Task: estimate the PBEsol+D4 result for Cs3OI in Pm-3m, cubic.
Answer: calculated energy band gap 0.5 eV

Task: estimate the LAK result for NiInGe in F-43m, cubic.
Answer: calculated energy band gap 0.0 eV

Q: What does DD-r2SCANH give for ZrGeO4 in Cmmm (-0.8% biaxial strain in the (010) plane)?
A: The calculated energy band gap is 4.0 eV.

Q: What does LDA give for PbS in P21/m, monoclinic (at 1.5 GPa)?
A: The calculated energy band gap is 0.2 eV.
In the lab, PbS (cubic, Fm-3m) at ambient pressure shows a band gap of 0.41 eV (298 K).

Task: estimate the HSE06 result for MnGeN2 in P63/mmc, hexagonal (on the lattice of CoGeN2).
Answer: calculated energy band gap 0.0 eV
As measured, unstrained MnGeN2 (Pna21) has a band gap of 2.5 eV (powder, diffuse reflectance).

Q: What does HSE06 give for Sr3BaO4 in Pm-3m, cubic?
A: The calculated energy band gap is 3.9 eV.

Q: What does HSE06 give for ZnCdTe2 in P-4m2, tetragonal (4 + 4 superlattice)?
A: The calculated energy band gap is 1.8 eV.

Task: estimate the HISS result for AlB2-type ZrB2.
Answer: calculated energy band gap 0.0 eV

Q: What does mTASK give for InGaAl4P2As4 in Cm?
A: The calculated energy band gap is 2.7 eV.

Task: estimate the HSE06 result for MgCdZn4Se6 in Pmm2, orthorhombic.
Answer: calculated energy band gap 2.3 eV

Q: What does r2SCAN+SOC give for TaNbPt2Pd8 in C2/m (+3% uniaxial strain along [100])?
A: The calculated energy band gap is 0.0 eV.

Task: estimate the rVV10 result for Ge3S2Se3Te in P3m1, trigonal.
Answer: calculated energy band gap 0.0 eV